Simulation summary

Within PBE, WC-type niobium(III) nitride is found to have an atomic volume of 10.9 Å³/atom. Experimentally, NbN (P-6m2) has a volume of 10.44 Å³/atom (diffraction).

ilmenite cadmium metastannate (space group R-3, rhombohedral) was studied in PBEsol, where its atomic volume equals 13.1 Å³/atom.

Within PBE, Ag3Sn (space group Pmmn, orthorhombic) is found to have an atomic volume of 19.4 Å³/atom. As measured, it has a volume of 18.49 Å³/atom (diffraction).

Within PBE, ScGaP2O8 (space group P-4, tetragonal) is found to have an atomic volume of 16.6 Å³/atom.

Within PBE, lanthanum lutetium oxide (space group P21/m, monoclinic) is found to have an atomic volume of 14.8 Å³/atom.

Al5CuNi4 (space group C2/m, monoclinic) was studied in SevenNet-0 (machine-learned potential), where its atomic volume equals 13.3 Å³/atom.

Within PET-MAD-S 1.6 (machine-learned potential), TaNbC2 (space group C2/m, monoclinic) is found to have an atomic volume of 11.2 Å³/atom.

Ta6GaGe (space group Pm-3, cubic) was studied in MACE-MPA-0 (machine-learned potential), where its atomic volume equals 16.7 Å³/atom.